Computed values

SOGGA predicts that orthorhombic VCaO3 (Pnma, orthorhombic) (at p = 8 GPa) has a density of states within about 0.4 eV of the Fermi level of 0.371 states/eV per atom, a spin polarisation near the Fermi level of 13.48 % and a largest spin moment on one atom of 0.238 μB.

PBEsol predicts that Ti5C4N (Immm, orthorhombic) (biaxial ε_∥ = +0.75%, (010) plane) has a volume of 9.9 Å³ per atom.

PBEsol predicts that AlKSe2 (I4/mcm, tetragonal) (biaxial ε_∥ = -1.2%, (001) plane) has an onset of strong absorption (10 per μm) of 3.634 eV, a reflectance at 589 nm of 19.73 %, a refractive index at 589 nm of 2.599, an extinction coefficient at 589 nm of 0.000, a refractive index at 193 nm of 1.944 and an extinction coefficient at 193 nm of 2.095.

r2SCAN-L predicts that Al3Ru4Nb (I4/mmm, tetragonal) has a density of states within about 0.4 eV of the Fermi level of 0.529 states/eV per atom.

optB86b-vdW predicts that rock-salt cadmium oxide (biaxial ε_∥ = +1.6%, (001) plane) has a volume of 13.5 Å³ per atom. Experiment gives unstrained CdO (Fm-3m) a volume of 12.94 Å³/atom (diffraction).

MACE-MPA-0 (machine-learned potential) gives NbZr2HfS8 (C222, orthorhombic) a lowest optical phonon at the zone centre (negative if imaginary) of -74.46 cm⁻¹.

HSE06 predicts that rhombohedral KNbO3 (R3m) has a mean electron mass of 0.82 electron masses.

HSE06 predicts that CrB-type manganese monoboride (biaxial ε_∥ = +2%, (001) plane) has a net moment of 1.31 μB per atom. When unstrained MnB (Cmcm) is measured, the saturation moment per atom is 0.77 μB (10 K, vibrating-sample magnetometry).

LDA gives AgLi2F3 (P-3m1, trigonal) (at p = 6 GPa) a volume of 8.9 Å³ per atom.

M06-SX gives CdHg3Te4 (Pmn21) (-0.75% biaxial strain in the (001) plane) a calculated smallest direct gap of 0.465 eV.

mBEEF gives In2La2Ge2O (I4/mmm, tetragonal) (remark: doubtful: it includes the strain energy of another functional's geometry) an energy of formation of -0.86 eV per atom.

SCAN gives ZnTa2 (Fmmm, orthorhombic) (ε = +2% along [010], all other strain components zero) a density of states within about 0.2 eV of the Fermi level of 0.722 states/eV per atom and a mean Fermi velocity of 4.664 10⁵ m/s.